Calculated properties

cubic Zr3SnO4F6 (space group Fm-3m, no. 225) by r²SCAN → band gap pressure coefficient -29.4 meV/GPa, theoretical band gap volume deformation potential 5.11 eV, theoretical change in the smallest direct energy gap per unit volumetric strain 5.04 eV, B 174 GPa
rhombohedral ScRu2RhGa4 (space group R-3m, no. 166) by r²SCAN → unscreened free-carrier plasma energy ħω_p 4.61 eV, lowest unscreened intraband plasma energy over electric-field directions 2.60 eV, lowest-energy plasmon 18.68 eV, solar energy absorption of an opaque layer 45 %, visible light transmission (VLT) through a 10 nm film 22 %, hyperbolic bandwidth 0.00 eV
monoclinic Sr2InGe (space group P21/m, no. 11) by r²SCAN → reflectivity (450 nm) 46 %, reflectivity (550 nm) 45 %, reflectivity (633 nm) 44 %, reflectivity (650 nm) 43 %
LaPd2Ge2 (space group I4/mmm) by r²SCAN → DOS(E_F) 0.52 per eV per atom
orthorhombic BaLaCuTe2Se (space group Cmcm, no. 63) by r2SCAN+rVV10 → La quadrupolar coupling magnitude 19.4 MHz, highest ν_NQR(La) 4.16 MHz, principal component of the electric field gradient at the copper site -1.15 ×10²¹ V/m², asymmetry parameter of the electric field gradient at Cu 0.33, Cu quadrupolar coupling magnitude 6.11 MHz, highest ν_NQR(Cu) 3.11 MHz
monoclinic Fe3Ga4 (space group C2/m, no. 12) by r²SCAN → largest local spin moment inside an integration sphere 2.54 μB; vs measured: ordered moment 1.5 μB (base-centered monoclinic, for Fe, SQUID magnetometry)
Sr3PtIn3 (space group C2/m) by r²SCAN (remark: metallic, and in good metals electrons carry most of the heat) → B/G 2.22, longitudinal speed of sound 3.13 km s⁻¹, transverse sound velocity 1.66 km s⁻¹, mean sound velocity v_m 1.86 km s⁻¹, Debye temperature 176 K, κ_ph,min 0.36 W/(m·K)
HoTaO4 (space group C2/c) by r²SCAN → effective mass of electrons 1.50 m₀